DFT results

Calculations on Br4 Cu1 Sr1 (I4/mcm) with GGA-PBEsol yield a density of states within about 0.4 eV of the Fermi energy of 0.368 states/eV per atom, a spin polarisation in the vicinity of the Fermi level of -2.09 % and a largest atomic spin magnetic moment of 0.201 μB.

With MACE-MPA-0 (machine-learned potential), we obtain for Sc4RuCo2Zn (R-3m) (remark: without LO-TO splitting) an ω_max(Γ) of 235 1/cm.

Calculations on Mn2 Ti1 (Fd3̄m) (spin arrangement: tetrahedral) with LDA yield a calculated band gap of 0.00 eV.

Calculations on yttrium orthotantalate (P4̄m2) (2.5 GPa) with GGA-PBEsol yield a V/N of 11.1 Å^3/atom. As measured, YTaO4 (P2/c) at ambient pressure has a volume of 12.22 Å³/atom (diffraction).

Calculations on ScGaAlN3 (P3m1) (+1.8% shear strain between [0001] and [11-20]) with MACE-MPA-0+D3(BJ) (machine-learned potential) yield an energy relative to the unstrained structure of 1.045 meV atom⁻¹ and a shearing stress of 1.917 GPa.

Calculations on C₁₂H₁₂Cl₄CuN₂ (P1̄) with r²SCAN+D3(BJ)-ATM yield a net magnetization of 0.03 μB/atom.

Calculations on La1 Sc3 Se6 (Imm2) with MACE-MPA-0+D3(BJ) (machine-learned potential) yield an E_f of -1.70 eV per atom.

With GGA-PBEsol, we obtain for Cr1 P1 Pt5 (P4/mmm) (120° magnetic spiral) an average nearest-neighbor distance ⟨d_NN⟩ of 2.516 Å.